When electron carriers in monoclinic Au3SnP7 [P21/m, no. 11] is calculated with r²SCAN with spin–orbit coupling (remark: The undoped crystal's own electrons and holes change the coefficient by 10 μV/K or more up to 10¹⁸ per cm³ at 300 K, up to 10¹⁹ at 600 K and up to 10²⁰ at 900 K, and the second set's often at heavier doping and lower temperature too. Those values hang on the gap, and on giving electrons and holes the same relaxation time. r2SCAN usually makes a gap too narrow. HSE06 gives these bands a gap of 0.47 eV), the highest power factor over relaxation time (300 K) is 6.3 ×10¹⁰ W/(m K² s), the highest power factor over relaxation time (600 K) is 19 ×10¹⁰ W/(m K² s) and the highest power factor over relaxation time (900 K) is 34 ×10¹⁰ W/(m K² s).
When WCoPt [Imm2] is calculated with r²SCAN, the field gradient Vzz (Pt) is -6.20 ×10²¹ V/m² and the field gradient's asymmetry (Pt) is 0.65.
When tetragonal SrCuSF [P4/nmm, no. 129] is calculated with GW (G0W0 from r²SCAN), the computed least direct gap is 3.16 eV, the computed band gap with spin-orbit coupling is 3.14 eV and the computed least direct gap with spin-orbit coupling is 3.14 eV. As measured, it has a band gap of 3.1 eV.
When monoclinic Mn3Pa2O8 [C2/m, no. 12] is calculated with r²SCAN, the Neel temperature is 46 K, the mean field temperature is 165 K, the Curie Weiss temperature is -184 K, the magnon bandwidth is 16 meV and the fastest magnon speed is 4.9 km/s.
We ran HSE06 on a complex of a fluorine-for-oxygen substitution and a fluorine-for-oxygen substitution (F(O)–F(O)) in zircon-type ZrSiO4 and found that its metastable transition level above valence band (+2/+1) is 5.25 eV and its metastable transition level below conduction band (+2/+1) is 1.22 eV.
We ran r²SCAN+rVV10 on rhombohedral Sr2IrGa [R3m, no. 160] and found that its field gradient Vzz (Ir) is 15.0 ×10²¹ V/m², its field gradient's asymmetry (Ir) is 0.00, its quadrupole coupling size (Ir) is 297 MHz and its highest NQR line (Ir) is 148 MHz.
When orthorhombic Ta2NbRuPt2 [Pmma, no. 51] is calculated with r²SCAN, the field gradient's asymmetry (Ta) is 0.35.
When a hydrogen interstitial (H(i)) in tetragonal ZnIn2SnP4 [I-42m, no. 121] is calculated with HSE06, the transition level above valence band (+1/-1) is 1.22 eV and the transition level below conduction band (+1/-1) is 0.23 eV.